{"formula": "Ni", "sg": "#225", "case": "-2.25% uniaxial strain along [110]", "observed": "unstrained Ni (Fm-3m): ordered moment = 0.62 μB (for Ni, neutron scattering)", "xc": "DFT (r2SCAN)", "average DOS within approximately ±0.2 eV of the Fermi level [states/eV per atom]": 1.267, "⟨vF⟩ [10⁵ m/s]": 3.465, "spin polarization near the Fermi level [%]": -77.30, "largest single-site spin moment (m_max) [μB]": 0.715}
{"formula": "Ga2InMn3Ni6", "sg": "#164", "case": "-2.4% biaxial strain in the (0001) plane", "xc": "MACE-MPA-0 (machine-learned potential)", "volume per atom [A^3/atom]": 12.6}
{"formula": "IrRhCo2", "sg": "P2/m", "xc": "DFT (LDA)", "net magnetization [μB per atom]": 1.04}
{"formula": "cubic AlCs3F6", "sg": "#225", "case": "+1% uniaxial strain along [110]", "observed": "unstrained AlCs3F6 (Fm-3m): volume = 20.26 Å³/atom (diffraction)", "xc": "DFT (r2SCAN)", "volume per atom [A^3/atom]": 19.9}
{"formula": "cubic O3SrTi", "sg": "#221", "observed": "electron mass = 1.5 mₑ (a cyclotron mass, at a low temperature, by quantum oscillations, on electron-doped single crystals)", "xc": "DFT (r2SCAN)", "me* [m0]": 0.60}
{"formula": "GaN4Y3", "sg": "#156", "case": "at 4 GPa", "xc": "HSE06@PBE", "theoretical Eg (direct) [eV]": 1.891}
{"formula": "Li2NiIn", "sg": "F-43m", "case": "+1.2% biaxial strain in the (111) plane", "xc": "DFT (LDA)", "theoretical electronic band gap [eV]": 0.00}
{"formula": "In2TeSe", "sg": "P4/mmm", "xc": "DFT (LDA)", "volume per atom [A^3/atom]": 24.8}
{"formula": "MgN2Sn", "sg": "#156", "case": "at 10 GPa", "xc": "PET-OMAD-S (machine-learned potential)", "remark": "without LO-TO splitting", "highest optical phonon frequency at Γ [cm-1]": 690}
{"formula": "ordered In0.5Al0.5P0.25Sb0.25As0.5", "sg": "#5", "xc": "rSCAN", "remark": "doubtful: it includes the strain energy of another functional's geometry", "formation energy per atom [eV per atom]": -0.45}
{"formula": "ordered InP0.5As0.5", "sg": "#115", "xc": "DFT (r2SCAN)", "volume per atom [A^3/atom]": 27.1}
{"formula": "CNbSiTi", "sg": "#160", "xc": "PET-OMAD-S (machine-learned potential)", "volume per atom [A^3/atom]": 13.3}